When MnHfI6 (space group P-31c) is calculated with r²SCAN+rVV10, the volume is 37 Å³/atom.
When MgSc2O4 (space group Cmce, orthorhombic) is calculated with hybrid DFT (HSE06), the volume is 12 Å³/atom.
When La2BiN (space group P4/nmm) is calculated with r²SCAN+rVV10, the volume is 28 Å³/atom.
When In3Se4 (space group Fd-3m, cubic) is calculated with r²SCAN+rVV10, the volume is 27 Å³/atom.
When NiAuSb2 (space group P-3m1, trigonal) is calculated with DFT (r2SCAN), the volume is 20 Å³/atom.
When LaY5Cu4 (space group P4/m) is calculated with DFT (r2SCAN), the volume is 24 Å³/atom.
We ran r²SCAN+rVV10 on HgSiSb2 (space group I-42d) and found that its volume is 30 Å³/atom.
When CsNdZnTe3 (space group Cmcm, orthorhombic) is calculated with r²SCAN+rVV10, the volume is 37 Å³/atom. In the lab, CsNdZnTe3 (Cmcm) shows a volume of 36.83 Å³/atom (153 K, diffraction).
We ran r²SCAN0 on NaCaP (space group P-62m, hexagonal) and found that its volume is 23 Å³/atom.
We ran r²SCAN+rVV10 on Ca4Nb6O19 (space group I23, cubic) and found that its volume is 13 Å³/atom.
When LiPa3O8 (space group Pm-3m, cubic) is calculated with hybrid DFT (HSE06), the volume is 12 Å³/atom.
When Ba6Ga2O8(O2) (space group I4/m) is calculated with DFT (r2SCAN), the volume is 18 Å³/atom.
When YNi4In6 (space group P-6m2, hexagonal) is calculated with DFT (r2SCAN), the volume is 18 Å³/atom.
We ran DFT (r2SCAN) on HoCd2 (space group P6/mmm, hexagonal) and found that its volume is 24 Å³/atom.
When Na2SiOS2 (space group Cmc21) is calculated with HSE06+D3, the volume is 19 Å³/atom.
We ran r²SCAN+rVV10 on Mg3Si4O10(O2) (space group Cc) and found that its volume is 12 Å³/atom.
We ran DFT (r2SCAN) on TiV2N (space group P4/nmm, tetragonal) and found that its volume is 12 Å³/atom.
When TiAl2Si (space group I4/mmm) is calculated with DFT (r2SCAN), the volume is 15 Å³/atom.
When BaAu5 (space group P6/mmm) is calculated with r²SCAN+rVV10, the volume is 22 Å³/atom. In the lab, it shows a volume of 21.23 Å³/atom (diffraction).
We ran DFT (r2SCAN) on MgCdSe2 (space group I-42d) and found that its volume is 27 Å³/atom.
We ran DFT (r2SCAN) on La10Sn3Te3 (space group P-62m, hexagonal) and found that its volume is 33 Å³/atom.
When CuAl3P2Se2 (space group P-4m2) is calculated with DFT (r2SCAN), the volume is 21 Å³/atom.
When Ga4SnSb2Te (space group I-42m, tetragonal) is calculated with DFT (r2SCAN), the volume is 29 Å³/atom.
We ran r²SCAN+U on Bi2ZnFe2O8(OH)2 (space group P21/c, monoclinic) and found that its volume is 12 Å³/atom.